Rb2NaLaF6 (100) surface (No. 87), 6.3 Å thick film / DFT-HSE06 / calculated minimum direct band gap: 7.263 eV
Sr4SbP2 (I-42d), In substituting for Sb, 1 in 4 / MS1 / electronic density of states near the Fermi level (within about 0.4 eV): 0.300 states/eV per atom
TiNi3Zn2 (No. 164), Co_Ni center (next to 1 Ti and 7 Zn), 4.17% Co doping / DFT-r2SCAN / electronic density of states near the Fermi level (within about 0.4 eV): 0.667 states/eV per atom
powellite (CaMoO4) / TM / calculated max. energy gap near E_F: 3.495 eV / calculated energy gap between occupied and unoccupied states: 3.495 eV [experiment: band gap = 3.87 eV (powder, optical band gap)]
Au8Ag3Al2 (No. 65), Ge_Al center, 1 in every 4 substituted / DFT-PBEsol / electronic density of states near the Fermi level (within about 0.4 eV): 0.318 states/eV per atom
CaNi2In2 (I4/mmm), (100) surface, 6.5 Å film / v2-sregTM / vacuum work function: 4.11 eV
ordered W0.2Mo0.8S2 (No. 8), 2D sheet, 2 ML / rVV10 / energy of cleavage: 0.48 J/m²
In2Ga4N5As (No. 143) / DFT-HSE06 / calculated max. energy gap near E_F: 1.712 eV / calculated energy gap between occupied and unoccupied states: 1.712 eV
TiNbVIr (110) surface (No. 216), 10.9 Å thick film / HSE12s / electronic density of states near the Fermi level (within about 0.2 eV): 0.641 states/eV per atom
La3Cu (No. 62), Sr_La center (15-fold site), 1 in every 24 substituted / BEEF-vdW / electronic density of states near the Fermi level (within about 0.4 eV): 1.413 states/eV per atom
SnSi11 (No. 21), F_i^0 center, 24-site supercell, μ_Sn at the Sn-rich limit / PET-MAD-S 1.6 (machine-learned potential) / formation enthalpy: -1.93 eV
NaLiZnSe2 (001) surface (No. 12), 7.9 Å thick film / r2SCAN+D3(BJ)-ATM / electron affinity χ: 2.28 eV
V2Ni8AlGa (No. 2) / DFT-PBEsol (remark: doubtful: it relaxed to a cell whose proportions differ from the given one's by over 8%) / volume: 11.1 Å3/atom
Sc4BiSb2 (I-42d), neutral Bi vacancy, 28-atom cell, from the pure elements / DFT-r2SCAN / formation enthalpy: 3.24 eV
Sc2Rh4ZnSn (R-3m), (10-10) surface, 5.1 Å film / DFT-r2SCAN / electronic density of states near the Fermi level (within about 0.2 eV): 0.538 states/eV per atom
HfCrN (No. 129) / DFT-r2SCAN / volume: 11.8 Å3/atom